Simulation summary

[r²SCAN] CaMg2Au4Ga (R-3m): spectral extent of optical hyperbolicity = 0.00 eV, interband ε2 averaged over 800–2500 nm = 45
[r2SCAN+rVV10] C10H6Cl2N2S2 (P-1): cell volume per atom = 12.2 Å³ per atom [expt.: volume 12.72 Å³/atom (153 K, diffraction)]
[r2SCAN+rVV10] FeInO (P4/mmm): O 2p orbital occupancy per atom = 5.1, EF-referenced center of mass of the occupied O 2p partial DOS = -5.41 eV
[r2SCAN+rVV10] Sb3Te2S (P-3m1): mean Bader basin volume V_Bader of Sb = 27.0 Å^3, mean Bader basin volume V_Bader of Te = 38.1 Å^3, mean Bader basin volume V_Bader of S = 24.6 Å^3
[r²SCAN] V6Zn (R-3): C15 = 1.0 GPa
[r²SCAN] LiTlY2S4 (Cmcm): electron DOS mass mde = 0.94 m_e, effective density of states in the conduction band at 300 K = 2.3e+19 per cm³, CB1–CB2 separation = 0.00 eV, effective hole mass = 0.83 m_e, m*_DOS,h = 0.90 m_e, effective density of states at the valence band edge at 300 K = 2.2e+19 per cm³
[r2SCAN+U] Mg2FeMoO6 (P1): K0 = 140 GPa
[r²SCAN] ZrFe2B2 (I4/mmm): Zr 4d orbital occupancy per atom = 3.0, EF-referenced center of mass of the occupied Zr 4d partial DOS = -3.18 eV, Fe 3d orbital occupancy per atom = 6.7, EF-referenced center of mass of the occupied Fe 3d partial DOS = -2.84 eV, B 2p orbital occupancy per atom = 2.7, EF-referenced center of mass of the occupied B 2p partial DOS = -3.76 eV